DFT results

1. Ca2N2S(010) surface (space group C2/c, #15), 5.8 Å film: r2SCAN (remark: doubtful: the gap is so narrow that the bands may be crossed or inverted) computed E_g^dir 0.031 eV
2. InGeO3 (space group P-31m), (10-10) surface, 4.6 Å film: PBEsol computed E_g^dir 1.168 eV
3. LaAuO (space group P4/nmm, #129): MS-PBEl computed E_g^dir 0.697 eV
4. AlBP2 (space group Pmn21), (100) surface, 8.6 Å film: HSE06 computed E_g^dir 2.433 eV
5. SrO3(100) surface (space group Aea2, #41), 8.8 Å film: HSE06 computed E_g^dir 4.432 eV
6. Pb3SnS3Se(11-20) surface (space group R3m, #160), 10.4 Å film: HISS+SOC (remark: doubtful: the cell's symmetry or starting geometry may have kept it from a lower structure) computed E_g^dir 1.210 eV
7. SbInSeTe2 (space group R3m), sheet, 2 layers: LDA (remark: doubtful: the gap is so narrow that the bands may be crossed or inverted) computed E_g^dir 0.275 eV
8. Ba3SiCl2(100) surface (space group Immm, #71), 9.4 Å film: HSE06 computed E_g^dir 0.297 eV
9. MgPb2S3 (space group Immm, #71): PBEsol computed E_g^dir 1.233 eV
10. Mg2HgZnSe4 (space group I-42m), (100) surface, 5.9 Å film: N12 computed E_g^dir 0.963 eV
11. SiSbTe3 (space group R-3, #148), two-dimensional structure, 2 layers: HSE12s computed E_g^dir 1.445 eV; vs expt.: bulk SiSbTe3 (R-3): band gap 0.6 eV (powder, optical absorption edge)
12. Si3Ge2Sn (space group I-4m2): HSE06 computed E_g^dir 0.740 eV
13. Cs5CuSb2(11-20) surface (space group R-3m, #166), 15.9 Å film: HSE06 computed E_g^dir 0.725 eV
14. MgCdZn2Se4 (space group Cm, #8): r²SCAN+D3(BJ)-ATM computed E_g^dir 1.766 eV
15. half-Heusler ScNiSb (space group F-43m), (110) surface, 12.8 Å film: HSE06 computed E_g^dir 0.551 eV
16. RhTaO4(001) surface (space group P2/c, #13), 7.7 Å film: GW (G0W0 from r²SCAN) computed E_g^dir 2.039 eV